DFT results

With DFT-PBEsol, we obtain for rhombohedral BaCaBiTaO6 in R3 a static dielectric constant κ of 39.5.
Calculations on orthorhombic La2Co4Sb3As in Amm2 with DFT (LDA) yield a total magnetic moment per atom of 0.31 μB/atom.
With DFT-r2SCAN, we obtain for monoclinic NaTlZnS2 in C2/m a me* of 0.53 m_e.
Calculations on rhombohedral ordered In0.75Al0.25N in R3m with DFT-PBEsol (remark: without LO-TO splitting) yield an ω_max(Γ) of 736 cm^-1.
Calculations on CrNi5 in P4/mmm with PBEsol+SOC yield a total magnetic moment per atom of 0.34 μB/atom.
With mTASK, we obtain for orthorhombic Bi2OS2 in Ibam (applied [100]–[001] shear of +3%) a calculated direct gap Eg,dir of 2.626 eV. Experimentally, Bi2OS2 (P4/nmm) has an optical gap of 0.99 eV (from a Tauc plot that assumes a direct transition, at an unstated temperature, by diffuse reflectance, on a powder).
Calculations on Ru2AlNi in Pmm2 with DFT (LDA) yield a calculated energy gap of 0.00 eV.
With DFT-r2SCAN, we obtain for trigonal InGa2Al3As6 in P3m1 a volumetric mass density of 4.576 g cm⁻³, an avg. NN distance rNN of 2.473 Å, a lattice parameter along the a axis of 4.049 Å, a length of lattice vector c of 20.05 Å and a mean first-shell distance at the As site of 2.483 Å.
Calculations on Pd3InCu2 in P-3m1 with DFT-PBEsol yield a C33 of 270.8 GPa, a C44 of 62.23 GPa, a Drude plasma energy ħω_p averaged over directions of 5.816 eV, a Drude ħω_p (ab-plane component) of 5.764 eV, an intraband plasma frequency ωp (E ∥ c) of 5.918 eV and a bulk resistivity × MFP, directional mean of 10.07 10⁻¹⁶ Ω m².
With DFT-PBEsol, we obtain for LiNbO2 in P63/mmc (+2.4% biaxial strain in the (11-20) plane) a lowest optical-branch frequency at the BZ center (negative for an imaginary mode) of 58.71 cm^-1.
Calculations on rhombohedral Pb5SSe3Te in R3m with DFT (LDA) yield a mean atomic volume of 27.5 Å^3/atom.
Calculations on tetragonal Cs2TeCl4I2 in I4/mmm with DFT-r2SCAN yield a lowest optical-branch frequency at the BZ center (negative for an imaginary mode) of 13.80 cm^-1, an average high-frequency dielectric constant of 3.789, a direction-averaged n(0) of 1.947 and an extraordinary minus ordinary refractive index of 0.295.
Calculations on Cd5SSeTe3 in R3m (-1.6% uniaxial strain along [0001]) with DFT-HSE06 yield a calculated direct gap Eg,dir of 1.049 eV, a strain-induced change in total energy of 1.475 meV atom⁻¹ and a uniaxial stress σ (positive in tension) of -0.914 GPa.
With DFT-r2SCAN, we obtain for Hf2Zr4BC3 in C2 a ΔHf of -0.77 eV per atom.
With r2SCAN-L, we obtain for orthorhombic ordered TaSi0.5Ge0.5 in Cmmm a ΔHf of -0.07 eV per atom.
Calculations on NiCu2 in I4/mmm (-0.8% uniaxial strain along [110]) with DFT-r2SCAN yield a ⟨ε⊥⟩ of 0.338 %.
With AM05, we obtain for CuAu2Ag6Sn3 in C2/m (remark: doubtful: it includes the strain energy of another functional's geometry) a mixing energy relative to AuAg2Sn and CuAg2Sn in the P4/mmm structure of 4.465 meV atom⁻¹.
Calculations on orthorhombic Ag2CdSiS4 in Pmn21 (+0.8% biaxial strain parallel to (010)) with PET-OMAD-S+D3(BJ) (machine-learned potential) yield a lowest optical-branch frequency at the BZ center (negative for an imaginary mode) of 34.35 cm^-1.
Calculations on AgCuZnSiS4 in I-4 with HSE03+SOC yield a bulk modulus B of 72 GPa.
Calculations on tetragonal HfZrTa2Ge2 in I4mm (uniaxial [110] strain of +0.5%) with DFT-r2SCAN yield a calculated energy gap of 0.00 eV.
With r2SCAN50, we obtain for hexagonal Li6AgAuO2 in P-6m2 a calculated energy gap of 1.68 eV.
Calculations on orthorhombic NbRuPdCu in Pmmm with DFT (LDA) yield a mean atomic volume of 13.7 Å^3/atom.
Calculations on monoclinic CsKPb2O3 in C2 with DFT-r2SCAN yield a lattice parameter along the a axis of 12.48 Å, a lattice parameter b of 8.833 Å, a length of lattice vector c of 8.827 Å, a volumetric mass density of 6.082 g cm⁻³, an avg. NN distance rNN of 2.402 Å and an angle between the a and c axes of the conventional cell of 134.6 °.
Calculations on CdAl2O4 in P-42m with PET-OMAD-S (machine-learned potential) yield a G_VRH of 36.83 GPa, a Young's modulus (Voigt–Reuss–Hill average) of 99.43 GPa, a C11 of 125.6 GPa, a C12 of 100.1 GPa, a C13 of 81.65 GPa and a C33 of 238.8 GPa.
With DFT-r2SCAN, we obtain for hexagonal silver chloride (AgCl) in P63/mmc a volumetric mass density of 5.635 g cm⁻³, an avg. NN distance rNN of 2.781 Å, a lattice parameter along the a axis of 3.705 Å, a length of lattice vector c of 7.106 Å and an avg. NN distance at the Cl site (6 neighbors) of 2.781 Å. Experimentally, AgCl (face centered cubic, Fm-3m) has a density of 5.56 g/cm³.
With TPSS, we obtain for tetragonal CaRh2Zn2B in P4/mmm a mean atomic volume of 15.8 Å^3/atom.
With DFT-PBEsol, we obtain for tetragonal TiAuIn2 in P4/mmm (uniaxial [001] strain of -2.4%) (remark: without LO-TO splitting) an ω_max(Γ) of 231 cm^-1.
With DFT-PBEsol, we obtain for tetragonal ZrTiAg in P4/nmm a mean atomic volume of 18.4 Å^3/atom.
Calculations on ZrTaSi in P-62m (on the lattice of ZrMoSi) with HSE12s yield an electronic density of states near the Fermi level (within about 0.2 eV) of 0.870 states/eV per atom.
With DFT-PBEsol, we obtain for orthorhombic Mg2ZnO3 in Immm (applied [010]–[100] shear of +3.6%) a lowest optical-branch frequency at the BZ center (negative for an imaginary mode) of 158.4 cm^-1, a κl,avg (300 K) of 15.50 W/(m·K) and an average lattice thermal conductivity of the isotopically pure crystal at 300 K of 15.88 W/(m·K).
With DFT-r2SCAN, we obtain for SrCaSnO4 in Pmc21 a mean atomic volume of 13.9 Å^3/atom.
Calculations on trigonal ZnCd3STe3 in P3m1 with DFT-HSE06 yield a me* of 0.14 m_e.